Crystal  Symmetry  Theory  Remark  Volume [Å³/atom]  measured
Cu4O3  I41/amd  vdW-DF2  -  13  volume = 12.09 Å³/atom (diffraction)
Be3Mn4Si3O12S  P-43n  r²SCAN+U, at 300 K with vibrations  -  13  volume = 12.14 Å³/atom (diffraction)
RhGa3  P42/mnm  PBE  -  18  RhGa3 (Cmc21): volume = 15.56 Å³/atom (diffraction)
cubic Laves phase LuAl2  Fd-3m  PBE+D3  -  19  -
α-ZrSi  -  HSE06  -  17  volume = 17.41 Å³/atom (diffraction)
rock-salt CsH  Fm-3m  PBE+D3  -  32  volume = 32.40 Å³/atom (diffraction)
LiBa4Ta3O12  P63mc  r²SCANh  -  14  volume = 13.91 Å³/atom (diffraction)
monoclinic Rb4Ge(P2S6)2  C2/c, no. 15  optB88-vdW  -  27  volume = 27.35 Å³/atom (293 K, diffraction)
inverse spinel CoFe2O4  Imma, no. 74  HSE06+D3  D3 may have made this false  10  -
alpha-Nb2C  Pnma, no. 62  r²SCANh  -  14  -
TbIG (Tb3Fe5O12)  -  rev-vdW-DF2  -  12  volume = 12.02 Å³/atom (diffraction)
yellow-phase CsPbI3  -  optB88-vdW  -  45  volume = 47.46 Å³/atom (295 K, diffraction)